PBEsol+SOC gives a sheet of W3Te2S4 an electron affinity χ of 3.57 eV.
LDA predicts that RuP (100) (Pnma) (11.0 Å thick film) (remark: doubtful: it includes the strain energy of another functional's geometry) has an E_surf of 2.64 J m-2.
HSE03 predicts that a neutral barium vacancy (site 2 of 2) in Ba2YInTe5 (P21) (36-site supercell) has a calculated largest gap near EF of 0.992 eV, a calculated energy separation between the highest filled and lowest empty states of 0.000 eV and a maximum local spin moment of 0.322 μ_B. Experiment gives undoped Ba2YInTe5 (Cmc21) a band gap of 1.36 eV (powder, diffuse reflectance).
PBE predicts that the (010) surface of ZrTiSi2 (Pmn21) (13.4 Å film) (remark: doubtful: it includes the strain energy of another functional's geometry) has an E_surf of 2.46 J m-2.
GFN1-xTB (tight binding) predicts that wurtzite InP has a volume of 26.7 Å3/atom. In the lab, InP (F-43m) shows a volume of 25.27 Å³/atom (diffraction).
r²SCAN gives H2Cd2O2BrCl (11-20) (P3m1) (7.4 Å thick film) an ionisation energy of 7.37 eV.
r²SCAN gives a neutral vanadium vacancy (site 2 of 2) in YInV2O8 (I-4) (vs. pure elements, 24 atoms/cell) a defect formation enthalpy ΔHf of 15.94 eV.
r²SCAN gives ordered CdS0.5Se0.5 (11-20) (P3m1) (6.3 Å thick film) an electron affinity χ of 3.91 eV.